DFT results

Task: estimate the r2SCAN result for tetragonal Cu2NiAl3 [P4/mmm].
Answer: density ρ 5.916 g cm⁻³, nearest-neighbor distance averaged over all atoms 2.513 Å, lattice parameter a 2.903 Å, lattice constant c 8.883 Å and avg. NN distance at the Cu site (14 neighbors) 2.717 Å

Q: What does r2SCAN+SOC give for tetragonal Fe2B (8 GPa)?
A: The magnetization M is 1.51 μ_B/atom.
Experiment gives Fe2B (I4/mcm) at ambient pressure a saturation moment per atom of 1.27 μB (0 K, absolute saturation).

Task: estimate the r2SCAN result for cubic BaIn2O4 [Fd-3m] (1.5 GPa).
Answer: lattice parameter a 9.616 Å, density ρ 6.439 g cm⁻³, nearest-neighbor distance averaged over all atoms 2.248 Å, d_min(O–first shell) 2.216 Å, distance from oxygen to the furthest atom in its first coordination sphere 2.442 Å and volume change -1.192 %

Q: What does HSE06 give for monoclinic K2PbI4 [C2/m]?
A: The mean nearest-neighbour (NN) distance of potassium for a coordination number of 8 is 3.717 Å.

Task: estimate the PET-MAD-S 1.6 (machine-learned potential) result for tetragonal CuInSiSe4 [I-4].
Answer: single-crystal elastic constant C44 31.91 GPa, ν_VRH 0.273, polycrystalline longitudinal sound velocity 3.662 km/s, transverse wave speed cT in a polycrystalline solid 2.045 km/s and Debye temperature from elastic constants 231.1 K

Q: What does r2SCAN+D3(BJ) give for InGa2AlAs4 [Pmm2]?
A: The calculated energy band gap is 1.04 eV.

Task: estimate the DD-r2SCANH result for InAlN2 [Pmn21] (-0.8% uniaxial strain along [010]).
Answer: calculated energy band gap 2.59 eV
As measured, Al0.5In0.5N (alloy, wurtzite, P63mc) has an optical gap of 2.56 eV (film, sputtered on sapphire, degenerate n-type 10^20-10^21 cm-3, Burstein-Moss shifted).

Q: What does MS1 give for Ni2In-type Co2Ge?
A: The mean atomic volume is 11.0 Å³ per atom.

Task: estimate the PBEsol+SOC result for tetragonal Ba2GeTe2F2 [P-4m2].
Answer: lowest zone-center optical phonon frequency (negative if imaginary) 35.67 cm^-1

Q: What does r2SCAN+D3(BJ) give for monoclinic GeBiTe2Se [C2] (+0.5% (001) biaxial strain)?
A: The strain energy per atom is 0.369 meV/atom and the direction-averaged in-plane stress σip (positive for tension) is 0.366 GPa.

Task: estimate the MS-PBEl result for FeAl [Imma] (remark: doubtful: it relaxed to a cell whose proportions differ from the given one's by over 8%).
Answer: mean atomic volume 12.8 Å³ per atom
Experiment gives FeAl (Pm-3m) a volume of 12.32 Å³/atom (diffraction).

Q: What does LDA give for orthorhombic Ga2Al2N3P [Cmm2]?
A: The lowest zone-center optical phonon frequency (negative if imaginary) is 152.3 cm^-1.

Q: What does HSE06 give for Fe8CoNi3 [C2/m]?
A: The formation energy per atom is -0.19 eV per atom.

Q: What does WC give for triclinic AgMnInTe3 [P1] (-3% (100) biaxial strain)?
A: The magnetization M is 0.00 μ_B/atom.

Q: What does revPBE0 give for tetragonal BaLaS2F [P4/nmm] (remark: without LO-TO splitting)?
A: The highest optical phonon frequency at Γ is 374 cm^-1.

Task: estimate the GAM result for rhombohedral Ga7As4Sb3 [R3m].
Answer: mean atomic volume 27.7 Å³ per atom

Q: What does PBEsol give for CoB [P63/mmc] (on the lattice of PtB) (remark: without LO-TO splitting)?
A: The highest optical phonon frequency at Γ is 764 cm^-1.

Q: What does LDA give for trigonal GaAlNP [P3m1] (-2.25% axial strain in the [11-20] direction) (remark: without LO-TO splitting)?
A: The highest optical phonon frequency at Γ is 720 cm^-1.

Task: estimate the r2SCAN result for trigonal In2GaN2As [P3m1] ([1-100]–[11-20] shear strain: +4.5%).
Answer: calculated energy band gap 0.00 eV

Q: What does PET-OMAD-S (machine-learned potential) give for tetragonal NiNbAl2 [P4/mmm]?
A: The G_VRH is 78.40 GPa, the Young's modulus (Voigt–Reuss–Hill average) is 201.2 GPa, the single-crystal elastic constant C11 is 237.2 GPa, the single-crystal elastic constant C12 is 107.4 GPa, the single-crystal elastic constant C13 is 114.3 GPa and the single-crystal elastic constant C33 is 243.6 GPa.

Q: What does PET-OMat-S (machine-learned potential) give for orthorhombic Al2Co3RhNi2 [Fmmm]?
A: The mean atomic volume is 11.9 Å³ per atom.

Q: What does HSE06 give for orthorhombic NbMoAs2 [Imm2]?
A: The mean atomic volume is 16.5 Å³ per atom.

Task: estimate the PBEsol result for cubic PtAu [Pm-3m].
Answer: N(E) within ~0.2 eV of EF 0.767 states/eV per atom and ⟨vF⟩ 4.777 10⁵ m/s

Q: What does HSE06+D3(BJ) give for alpha-GaTe (+3% axial strain in the [010] direction)?
A: The calculated Eg^dir is 1.399 eV.
As measured, unstrained GaTe (layered, C2/m) has a band gap of 1.8 eV (0 K).